Ru2RhNi (space group P3m1) by PBE → V/N 13.3 Å³/atom
ordered YTa0.5Nb0.5O4 (space group C2), under biaxial strain of +0.75% in the (010) plane by PBE → V/N 12.6 Å³/atom
B1 lithium fluoride, P = 7.5 GPa by r2SCAN → V/N 7.3 Å³/atom; vs expt.: LiF (Fm-3m) at ambient pressure: volume 8.17 Å³/atom (diffraction)
alpha-quartz silicon(IV) oxide (space group P3_221) by SevenNet-0 (machine-learned potential) → V/N 13.4 Å³/atom; vs expt.: volume 12.58 Å³/atom (diffraction)
hcp cobalt metal, +2% [0001] uniaxial strain by PBEsol → V/N 10.4 Å³/atom; vs expt.: unstrained Co (P63/mmc): volume 11.07 Å³/atom (diffraction)
ZnZrBr6 (space group R-3) by PET-OMat-S (machine-learned potential) → V/N 29.7 Å³/atom
YbMg2Sb2 (space group P-3m1), under biaxial strain of -0.75% in the (0001) plane by PBEsol → V/N 27.2 Å³/atom; vs expt.: unstrained YbMg2Sb2 (P-3m1): volume 28.24 Å³/atom (diffraction)
pyrargyrite (silver orthothioantimonite) by PBE → V/N 23.8 Å³/atom; vs expt.: volume 21.91 Å³/atom (diffraction)
Ta8CN7 (space group Pm), +3% [100] uniaxial strain by PBEsol → V/N 12.9 Å³/atom
Sm3Ni6Ga2 (space group Im-3m) by PBE → V/N 16.5 Å³/atom; vs expt.: volume 16.45 Å³/atom (diffraction)
Ti2TaCo6Pt3 (space group Pmm2) by PET-OMat-S (machine-learned potential) → V/N 13.0 Å³/atom
ordered Mg0.5Zn0.5O (space group R3m), under biaxial strain of +1.2% in the (0001) plane by rigid-ion Morse (force field) → V/N 12.0 Å³/atom
Ga2NP (space group P4/mmm) by PBEsol → V/N 13.3 Å³/atom
wurtzite SiGe (space group P63mc) by GFN1-xTB (tight binding) → V/N 23.2 Å³/atom
Ti8CN3 (space group C222), under biaxial strain of +1.2% in the (001) plane by GFN1-xTB (tight binding) → V/N 12.5 Å³/atom
B2 HfRu by MACE-MPA-0 (machine-learned potential) → V/N 17.1 Å³/atom; vs expt.: volume 16.90 Å³/atom (diffraction)
O3-sodium titanium disulfide by PBE → V/N 18.4 Å³/atom; vs expt.: volume 17.87 Å³/atom (diffraction)
ordered InSe0.25S0.75 (space group P-3m1), P-3m1 configuration, 0% heteroatomic pairs by r2SCAN+D3(BJ) → V/N 27.2 Å³/atom
GeSi6C7 (space group R3m) by GFN1-xTB (tight binding) → V/N 11.4 Å³/atom
ordered Al0.125In0.125Ga0.75Sb0.75As0.25 (space group Imm2), -0.8% [010] uniaxial strain by r2SCAN → V/N 28.1 Å³/atom
GaAlBAs3 (space group P3m1) by LDA → V/N 19.3 Å³/atom
β-zirconium monosilicide (space group Cmcm), under biaxial strain of -1.5% in the (010) plane by LDA → V/N 16.5 Å³/atom; vs expt.: unstrained ZrSi (Cmcm): volume 17.49 Å³/atom (diffraction)
MoReS6 (space group P4/m), P = 4 GPa by SevenNet-l3i5 (machine-learned potential) → V/N 20.5 Å³/atom
4H-elemental silicon by r2SCAN → V/N 20.1 Å³/atom; vs expt.: Si (Fd-3m): volume 20.02 Å³/atom (diffraction)